Compound & Space group & Case & experiment & Method & Remark & Result \\
\hline
BeCdPb2As4 & I-4 & -1.2% uniaxial strain along [110] & - & PET-OMAD-S (machine-learned potential) & - & energy relative to the unstrained cell 0.713 meV/atom; uniaxial stress, positive in tension -0.705 GPa \\
PSU & I4/mmm & - & - & MACE-MPA-0 (machine-learned potential) & - & formation energy -1.18 eV/atom \\
MgVO3 & Cmcm & - & - & r²SCAN & - & electron effective mass 2.34 m_e \\
LaMoN$_3$ & P2$_1$/m & - & - & HSE06 & - & calculated smallest direct gap 2.374 eV \\
Co$_8$Nb$_3$Pt & P3m1 & under an applied pressure of 9 GPa & - & PBEsol & - & volume 11.6 Å³/atom \\
Sn2SSe3 & P-1 & - & - & r2SCAN+D3(BJ) & doubtful & electron effective mass 0.35 m_e \\
wolframite-type scandium orthotantalate & - & uniaxially strained by +2.4% along [010] & - & HSE06 & - & calculated band gap 5.72 eV \\
HfNi$_2$Zn & P4/mmm & - & - & HSE06 & - & bulk modulus 146 GPa \\
HfTi2Ga4 & Immm & at 4 GPa & - & OFR2 & - & density of states within about 0.2 eV of the Fermi level 0.454 states/eV per atom \\
Al$_4$Cu$_2$NiRh & Imm2 & - & - & optPBE-vdW & - & calculated band gap 0.00 eV \\
Mo$_2$Zr$_5$ & I4/mmm & using the Nb$_5$Mo$_2$ cell parameters & - & HSE06 & - & density of states within about 0.2 eV of the Fermi level 1.093 states/eV per atom \\
Co$_3$LuPu$_4$ & I4/mcm & - & - & PBEsol & doubtful & calculated band gap 0.00 eV \\
AlKO$_4$Si & I$\bar{4}$ & -1.5% biaxial strain in (001), no Poisson relaxation & - & r²SCAN & - & hole mass (harmonic mean over directions) 2.542 m_e; median energy of the optical transitions 13.90 eV; energy relative to the unstrained cell 3.650 meV/atom; mean in-plane stress, positive in tension -2.241 GPa \\
Ba4SbTe2I & I4/mmm & - & - & LDA & doubtful & electron effective mass 0.28 m_e \\
C$_4$H$_{12}$Br$_4$FeAs & F$\bar{4}$3m & - & - & HSE06+D3 & - & volume 15.8 Å³/atom \\
Br$_5$HfIK$_2$ & I4mm & using the Tl$_2$HfBr$_5$I cell parameters & - & r2SCAN+rVV10 & - & mean distance to the nearest neighbour 2.861 Å; mean distance from the K site to its 14 nearest neighbours 3.870 Å \\
AlAs$_7$Ga$_2$In$_5$P & Pm & biaxially strained by -3% in the (100) plane & - & evGW@r2SCAN & - & calculated band gap 0.90 eV \\
AlCo$_3$Ru$_3$ & R3m & - & - & PBEsol & not the ground state & density 9.806 g/cm³; mean distance to the nearest neighbour 2.518 Å; lattice constant a 2.631 Å; lattice constant c 42.95 Å; mean distance from the Al site to its 12 nearest neighbours 2.622 Å \\
CMo$_2$P$_2$Sr$_2$ & C2/m & - & - & rev-vdW-DF2 & doubtful: it includes the strain energy of another functional's geometry & formation energy -0.61 eV/atom \\
CSi$_5$Sn$_4$ & R3m & biaxially strained by +1% in the (11$\bar{2}$0) plane & - & r²SCAN & - & density of states within about 0.2 eV of the Fermi level 0.065 states/eV per atom; energy relative to the unstrained cell 2.331 meV/atom; mean in-plane stress, positive in tension 1.590 GPa \\
CuRuZn$_2$ & P4/mmm & - & - & r²SCAN & - & volume 13.0 Å³/atom \\
CuFeO$_2$ (copper(I) ferrite) & C2/m & - & b = 3.04 Å (4 K, neutron powder diffraction, on the paper's own axes); CuFeO2 (delafossite, R-3m): density 5.52 g/cm³ (calculated from cell of artificial material, X-ray density) & PBEsol & - & lattice constant a 5.284 Å; lattice constant b 2.909 Å; lattice constant c 5.959 Å; density 5.755 g/cm³; mean distance to the nearest neighbour 1.856 Å; β of the conventional cell 107.5 ° \\
AsBHf$_2$ & Cmcm & - & - & PET-OMAD-S (machine-learned potential) & - & bulk modulus 132 GPa \\
Pb$_2$SnTe$_4$Zn & P4/mmm & - & - & SOGGA & - & density of states within about 0.2 eV of the Fermi level 0.229 states/eV per atom \\
Ni$_3$Sn$_4$ & C2/m & - & formation enthalpy -168 kJ/mol (298 K) & PBEsol & - & formation energy -0.30 eV/atom \\
TeO$_2$ (tellurium(IV) oxide) & C2/c & shear strain of +1.5% between the [100] and [010] directions & - & r2SCAN+rVV10 & - & electron effective mass 0.50 m_e \\
C$_{18}$H$_{10}$Cl$_2$O$_2$Te$_2$ & P2$_1$/c & - & - & rVV10 & without LO-TO splitting & highest zone-center phonon 3117 cm-1 \\
β-plumbous oxide & Pbcm & uniaxially strained by +1% along [010] & unstrained PbO (Pbcm): volume 19.08 Å³/atom (diffraction) & optB88-vdW & - & volume 20.0 Å³/atom \\
GdPd$_2$Si$_2$ & I4/mmm & uniaxial ε_[001] = -4.5%, ε$_⊥$ = 0 & - & PBEsol+SOC & - & magnetic moment 1.40 μB/atom \\
Mn$_3$Ni & I4/mmm & under an applied pressure of 2 GPa & - & CHGNet 0.3.0 (machine-learned potential) & - & volume 10.9 Å³/atom \\
C$_3$Si & Imm2 & - & - & GFN1-xTB (tight binding) & - & volume 9.5 Å³/atom \\
IrLaO$_6$Sb & P312 & - & - & LDA (VWN) & - & density of states within about 0.2 eV of the Fermi level 0.629 states/eV per atom; spin polarisation near the Fermi level -60.84 %; largest spin moment on one atom 0.493 μB \\